When the neutral point defect Vac_H in tetragonal ordered Sr0.5Ba0.5H2 (space group P4/mmm, tetragonal) (24-atom simulation cell) is calculated with LDA, the theoretical widest gap in the density of states around E_F is 0.803 eV and the theoretical occupied-unoccupied gap is 0.000 eV.

We ran HSE03 on the neutral point defect Vac_Te in cubic GaBaLi3Te4 (space group P-43m, cubic) (36-atom simulation cell) and found that its theoretical widest gap in the density of states around E_F is 1.333 eV and its theoretical occupied-unoccupied gap is 1.333 eV.

We ran PBEsol on a zinc atom occupying a boron lattice site in w-boron nitride (space group #186) (1 in 18) and found that its theoretical widest gap in the density of states around E_F is 4.639 eV and its theoretical occupied-unoccupied gap is 0.000 eV. When undoped BN (phase not stated) is measured, the band gap is 6.4 eV (300 K, indirect).

We ran PBEsol on the point defect Si_Al in monoclinic ordered In0.75Al0.25N (space group Pm, monoclinic) (substituted fraction x = 1/4) and found that its theoretical widest gap in the density of states around E_F is 0.254 eV and its theoretical occupied-unoccupied gap is 0.000 eV.

When the neutral point defect Ba_i in rock salt barium monosulfide (32-atom simulation cell) is calculated with PBEsol (remark: doubtful: a missing or small moment may come from starting with too little spin, or none), the theoretical widest gap in the density of states around E_F is 2.282 eV. When undoped BaS (rock salt, Fm-3m) is measured, the band gap is 3.8 eV.

When a neutral Mg-on-Zn antisite (site 1 of 6) in MgZn3O4 (space group P3m1) (48-atom cell) is calculated with HSE06@PBE, the theoretical widest gap in the density of states around E_F is 2.999 eV and the theoretical occupied-unoccupied gap is 2.999 eV. In experiments on Mg0.25Zn0.75O (alloy, wurtzite, P63mc), the band gap is 3.8 eV (film, 300 K, optical absorption).

We ran rSCAN on trigonal GaIn2P2As (space group P3m1, trigonal) and found that its theoretical widest gap in the density of states around E_F is 0.418 eV and its theoretical occupied-unoccupied gap is 0.418 eV.

When the point defect Ge_Al (site 1 of 2) in tetragonal zinc aluminum sulfide (space group I-4, tetragonal) (dopant: Ge, 25%) is calculated with PBEsol, the theoretical widest gap in the density of states around E_F is 1.424 eV and the theoretical occupied-unoccupied gap is 0.000 eV. In experiments on undoped ZnAl2S4 (layered hexagonal), the band gap is 4.36 eV.

When Br substituting for I in KI (space group Pm-3m) (1 in 16) is calculated with HSE06@PBE, the theoretical widest gap in the density of states around E_F is 4.351 eV and the theoretical occupied-unoccupied gap is 4.351 eV. Measurements on undoped KI (Fm-3m) find an optical gap of 5.8 eV (lowest absorption peak).

We ran rVV10 on the neutral point defect Ge_i in hexagonal ordered Ge1.5Si1.5N4 (space group P-6, hexagonal) (28-atom simulation cell) and found that its theoretical widest gap in the density of states around E_F is 2.648 eV and its theoretical occupied-unoccupied gap is 0.155 eV.

We ran r2SCAN on V substituting for Ti (site 1 of 2) in BaSrTi2O6 (space group R3m) (1 in 8) and found that its theoretical widest gap in the density of states around E_F is 1.121 eV and its theoretical occupied-unoccupied gap is 0.652 eV. When Ba0.5Sr0.5TiO3 (alloy, Pm-3m) is measured, the optical gap is 3.2 eV (film, spin-coated at 8000 rpm on Si(100), annealed 850 C, reflectance Tauc plot).

We ran PBEsol on trigonal ZnCdMgO3 (space group P-3m1, trigonal) and found that its theoretical widest gap in the density of states around E_F is 0.551 eV and its theoretical occupied-unoccupied gap is 0.551 eV.